Within r2SCAN+rVV10, Cs1 Cu1 K4 Sb2 (R-3m) (NM calculation) is found to have a density of 3.41 g/cc and an atomization energy per atom of 2.27 eV/atom.
Within r2SCAN+U, K4 O20 Sb1 V7 (Pm) is found to have a net magnetization of 0.00 μB/atom.
Within evGW0 from r2SCAN, barite (BaSO4) is found to have an E_g^dir (evGW₀) of 9.99 eV.
Within DFT-r2SCAN, Cd2 K1 Sn1 Tl1 (P4/nmm) is found to have a net magnetization of 0.00 μB/atom.
Se3 Si1 Ti1 (R-3) was studied in HSE06+D3, where its net magnetization equals 0.00 μB/atom.
Within r2SCAN+rVV10, Cr2 Fe1 Te4 (C2/m) is found to have a volume of 23.9 Å3/atom.
Within DFT-r2SCAN, C1 Er2 N2 O2 (P-3m1) is found to have a volume of 13.4 Å3/atom.
Al1 Ga1 Te3 (Pcca) was studied in r2SCAN+rVV10, where its net magnetization equals 0.00 μB/atom.
4H-BaCrO3 was studied in r2SCAN+U, where its ΔH_f equals -2.60 eV/atom.
KFe3O6 (P6322) was studied in r2SCAN+U, where its density equals 3.46 g/cc.
cubic perovskite CaMnO3 was studied in r2SCAN+U, where its density equals 4.58 g/cc and its energy relative to the most stable decomposition products equals 66 meV per atom.
Within r2SCAN+rVV10, CsCl-type RbBr is found to have a density of 4.06 g/cc, an energy relative to the most stable decomposition products of -315 meV per atom and an atomization energy per atom of 3.14 eV/atom. In experiments on RbBr (Fm-3m), the cohesive energy is 139.3 kcal/mol. In experiments on RbBr (cubic, Fm-3m), the density is 3.35 g/cm³ (298 K).
Ba1 Hf1 N2 (P4/nmm) (gap: HSE06, wavelength: 450, thickness: 500) was studied in r2SCAN with independent particles and HSE06's gap, where absorption reaches 1 per μm (remark: by direct transitions alone, 0.04 eV above the indirect gap), where its photon energy at α = 1 × 10⁴ cm⁻¹ equals 2.33 eV.
ordered RbW1.5Mo1.5Te3 (P-6) was studied in TASK, where its excess of the minimum direct energy gap over E_g (DFT, TASK functional) equals 0.26 eV.
Fe2 O4 Sr1 (Cm) was studied in r2SCAN, an upper bound, where its polar well depth equals 1.4 meV per atom and its polarization switching barrier equals 1.4 meV per atom.
Within r2SCAN+rVV10, Cr1 Li4 Mn3 O8 (R-3m) is found to have a ΔH_f of -2.23 eV/atom.
Al2 Eu1 Mg2 N4 (Cm) was studied in DFT-r2SCAN, where its ΔH_f equals -1.25 eV/atom.
Within DFT-r2SCAN, ordered Na0.5Li0.5FeF3 (Pc) is found to have a ΔH_f of -2.62 eV/atom.
Within r2SCAN+rVV10, Cu1 Hg1 I1 Te1 (Pmc2_1) is found to have a volume of 30.6 Å3/atom.
Within vdW-DF3-opt2, Cu2 O4 P1 (I-42m) is found to have a theoretical bandgap of 0.00 eV.
Ge1 O5 Ra3 (I4/mcm) (NM calculation) was studied in DFT-r2SCAN, where its volume equals 18.8 Å3/atom.
Mn2 Mo1 O6 Sc1 (R3) was studied in r2SCAN+U, where its net magnetization equals 0.10 μB/atom.
Within DFT-r2SCAN, Al1 Ga1 Yb1 (P6_3/mmc) is found to have a density of 7.33 g/cc, an energy relative to the most stable decomposition products of 39 meV per atom, an atomization energy per atom of 3.36 eV/atom and an electronic density of states at the Fermi level N(E_F) of 0.66 per eV per atom.
Na3 O4 V1 (Pmn2_1) was studied in DFT-r2SCAN, where its volume equals 14.7 Å3/atom.
Mg3 N1 Sb1 (P6_3/mmc) was studied in DFT-HSE06, where its theoretical minimum vertical gap between the valence and conduction bands equals 0.60 eV. Experiment gives Mg3 N1 Sb1 (Pm-3m) a smallest direct gap of 1.3 eV (film, 295 K, optical absorption onset).
Pd3 S5 Se1 (P2_1) was studied in r2SCAN+rVV10, where its volume equals 19.6 Å3/atom.
I2 Pb1 (P31c) was studied in DFT-PBE, where its density equals 5.34 g/cc, its energy relative to the most stable decomposition products equals 36 meV per atom and its atomization energy per atom equals 2.49 eV/atom. Measurements on I2 Pb1 (P-3m1) find a density of 6.16 g/cm³ (specific gravity) and a cohesive energy of 1.97 eV per atom.
F1 K1 (Fm-3m) was studied in DFT-HSE06, where its theoretical minimum vertical gap between the valence and conduction bands equals 8.26 eV. As measured, F1 K1 (Fm-3m) has a band gap of 10.7 eV (rocksalt).
C3 Mn1 N3 Pt1 (C2/m) was studied in DFT-r2SCAN, where its maximum local magnetic moment equals 3.96 μ_B, its magnetization equals 0.00 T, its unsigned degree of spin polarisation at E_F equals 0.0 % and its energy advantage of parallel spin alignment over the best alternative arrangement equals -31 meV per magnetic atom.
Within r2SCAN+U+rVV10, Br6 Cr1 Fe2 (Pnnm) is found to have a theoretical minimum vertical gap between the valence and conduction bands of 0.87 eV.
Within r2SCAN+rVV10, Ag2 Rb2 Si1 Te4 (P2/c) is found to have a ΔH_f of -0.58 eV/atom.
SrVMnB6 (Imm2) was studied in DFT-r2SCAN, where its K_0 equals 182 GPa.